First-principles data

Within HSE06+D3(BJ), Cl substituting for Se in Sb4S2SeTe3 (P1) (1 in 4) (remark: doubtful) is found to have a substitution energy of 0.07 eV. Within WC, antimony replacing tin in ordered Si0.5Ge0.4Sn0.1 (C2) (25% Sb) (remark: doubtful: the k-mesh, or the interpolation on it, may be too coarse) is found to have a calculated largest gap near EF of 0.328 eV. Y3MnAl3SiGe (P-6) was studied in SevenNet-0 (machine-learned potential), where its compression modulus equals 74 GPa. UPb2TeO8 (P21/c) was studied in HSE06, where its unit-cell edge length a equals 5.799 Å, its b-axis length equals 7.836 Å and its length of lattice vector c equals 7.970 Å. Experimentally, it has a = 5.742, b = 7.789, c = 7.928 Å (296 K, X-ray diffraction, on the paper's own axes). Barium replacing lanthanum (14-fold site) in La3GaAl3 (P-1) (1 in 12) was studied in r2SCAN (remark: doubtful: the cells may differ in a second way, such as a distortion that only some of them made, so their differences needn't come from the stated change), where its substitution energy equals 0.82 eV. Mo3WO12 (Cm) was studied in rev-vdW-DF2 (remark: doubtful), where its hole effective mass (harmonic mean over directions) equals 1.750 mₑ. A sheet of CaPb2Br6 (C2/m) (1 layer) was studied in LDA (remark: doubtful: it includes the strain energy of another functional's geometry), where its enthalpy of formation equals -1.51 eV atom⁻¹. Silicon replacing germanium in CaAu2GeS2Se2 (C2) (1 in 4) was studied in r2SCAN+D3(BJ), where its calculated largest gap near EF equals 1.286 eV and its calculated E_LUMO − E_HOMO equals 1.286 eV. Within r2SCAN, a neutral germanium monovacancy (site 1 of 11) in ordered Sn0.0625Ge0.9375 (Amm2) (32-atom cell) is found to have a mean radial shift ⟨Δr⟩ of the defect's first neighbours (negative if inward) of -0.277 Å and a largest displacement magnitude among host-lattice atoms of 0.430 Å. Within r2SCAN+D3(BJ), Ru substituting for Ga in β-GaS (P63/mmc) (1 in 16) is found to have a unit-cell edge length a of 3.585 Å, a length of lattice vector c of 15.27 Å, a mean dopant–neighbour distance over the 4 closest atoms of 2.298 Å and a lattice volume change on a per-atom basis of -0.863 %. A neutral cesium monovacancy in CsPO3 (Pnma) (40-atom cell, from the pure elements) was studied in r2SCAN, where its ΔEf equals 5.90 eV. NbTi3O8 (Pmm2) was studied in LDA, where its density of states within about 0.4 eV of the Fermi energy equals 0.491 states/eV per atom. The (100) facet of RaPo3 (P4/mbm) (8.2 Å film) was studied in r2SCAN, where its calculated direct band gap equals 1.067 eV. O substituting for Br in Cs2PtCl2Br2 (Pmm2) (1 in 8) was studied in HSE06, where its calculated largest gap near EF equals 2.366 eV, its calculated E_LUMO − E_HOMO equals 2.366 eV, its total spin moment per cell equals 1 μ_B and its maximum atom-resolved spin moment equals 0.588 μ_B. GaB2P3 (Cm) was studied in HSE06, where its calculated largest gap near EF equals 1.041 eV and its calculated E_LUMO − E_HOMO equals 1.041 eV. Sr2Te3Se3 (Cm) was studied in AM05, where its volume equals 28.3 Å³ per atom.